First-principles data

[PBEsol] LiPd2As [Fm-3m]: bulk modulus = 127 GPa
[r2SCAN] KZnAl2P3 [Ama2]: bulk modulus = 65 GPa
[r2SCAN] Sr2AuO3 [Immm]: bulk modulus = 97 GPa
[r2SCAN] magnesium peroxide [Pnnm]: bulk modulus = 141 GPa
[r2SCAN] Ag2Zn2ThSiO4(AsO4)2 [C2/c]: bulk modulus = 100 GPa
[r2SCAN] LiGaGe2N4 [I-4]: bulk modulus = 169 GPa
[r2SCAN] Ta7Ru5 [P-3m1]: bulk modulus = 256 GPa
[r²SCAN+rVV10] InSbSe3 [C2/m]: bulk modulus = 28 GPa
[r2SCAN] MgScCrS4 [Imma]: bulk modulus = 80 GPa
[r²SCAN+rVV10] Al5Sb4P [R3m]: bulk modulus = 61 GPa
[r²SCAN+rVV10] Pd4Cu3H3 [R3]: bulk modulus = 167 GPa
[r2SCAN] zinc blende manganese telluride: bulk modulus = 40 GPa; vs experiment: MnTe (F-43m): bulk modulus 37 GPa (film, from Brillouin-scattering elastic constants)
[r2SCAN] TiMnCo4Ge2 [I41/amd]: bulk modulus = 203 GPa
[r²SCAN+rVV10] Ba3Ag2Si2Te8 [I-42d]: bulk modulus = 32 GPa
[r2SCAN] Ba3Pd2S [Cmmm]: bulk modulus = 35 GPa
[r2SCAN] KTaWSi4N8 [Pmm2]: bulk modulus = 133 GPa
[r²SCAN+rVV10] Cs2AlRe(CN)6 [Fm-3m]: bulk modulus = 92 GPa
[r2SCAN] CoNiB2 [Amm2]: bulk modulus = 281 GPa
[PBEsol] Sc2IrZn [Fm-3m]: bulk modulus = 130 GPa
[r2SCAN] Ag3Hg2In [P2/c]: bulk modulus = 73 GPa
[r²SCAN+U] Na2AgCu3O6 [C2/m]: bulk modulus = 77 GPa
[r2SCAN] Pt15Sn14S18 [R3]: bulk modulus = 100 GPa
[r²SCAN+U] Cs4BiFeO6 [Amm2]: bulk modulus = 45 GPa
[r2SCAN] NiInO3 [P63/mmc]: bulk modulus = 194 GPa